When CsCuSi2 in No. 131 is calculated with HSE, the calculated density is 2.084 g/cm³, the average distance from each atom to its closest neighbor is 2.626 Å, the a is 6.499 Å, the c lattice constant is 9.529 Å and the Si-site bond distance averaged over the first neighbor shell is 2.064 Å. We ran vdW-DF on CaNi3ZnAl in P2/m and found that its volume is 15.7 A^3/atom. We ran HSEsol on La3Au3BiSbPH3 in No. 146 and found that its hole effective mass (harmonic mean over directions) is 0.181 m_e, its GH is 45.66 GPa, its E_VRH is 115.7 GPa, its C11 is 167.3 GPa, its C12 is 61.26 GPa and its C13 is 49.43 GPa. We ran r²SCAN on W2Ta3 in C2/m and found that its average nearest-neighbor distance at the 8-coordinate W site is 2.799 Å. When Ti4C5 in No. 87 is calculated with HSE, the volume is 11.0 A^3/atom. We ran r²SCAN on TaNbInC in No. 164 and found that its electrical resistivity at 300 K is 24.8 uOhm cm. When Cs2AgCl in No. 160 is calculated with r²SCAN, the wavenumber of the lowest-lying optical phonon at the Brillouin zone centre (negative if imaginary) is 42.21 1/cm. When NbTiSi in I4/mmm is calculated with r²SCAN, the volume is 15.7 A^3/atom. We ran r²SCAN+rVV10 on Ge3S5Te in No. 157 and found that its formation energy is -0.25 eV atom⁻¹. When SrZn2Ga3 in No. 191 is calculated with PET-OMat-S (machine-learned potential), the volume is 20.4 A^3/atom. When strontium disilicide in No. 194 is calculated with GGA-PBEsol, the ρab (phonon-limited, 300 K) is 23.61 uOhm cm, the phonon contribution to the c-axis resistivity at 300 K is 50.98 uOhm cm, the electron-phonon coupling strength λ is 0.579 and the conduction-electron mean free path at 300 K is 5.863 nm. We ran r²SCAN on VWRhAg in No. 47 and found that its formation energy is 0.23 eV atom⁻¹. We ran r²SCAN on TlGaCl2F4 in No. 12 and found that its calculated density is 5.299 g/cm³, its average distance from each atom to its closest neighbor is 2.056 Å, its a is 9.747 Å, its unit-cell parameter b is 6.344 Å, its c lattice constant is 4.929 Å and its lattice angle β of the conventional cell is 120.0 °. When Ca4Bi6O13 in No. 38 is calculated with r²SCAN, the theoretical minimum vertical band gap is 2.278 eV. In experiments on it, the band gap is 2.82 eV (powder, diffuse reflectance). We ran GGA-PBEsol on ScWO4 in No. 65 and found that its wavenumber of the lowest-lying optical phonon at the Brillouin zone centre (negative if imaginary) is 114.9 1/cm. We ran r²SCAN-L on Mg3PtSi3Ge2 in No. 189 and found that its formation energy is -0.09 eV atom⁻¹.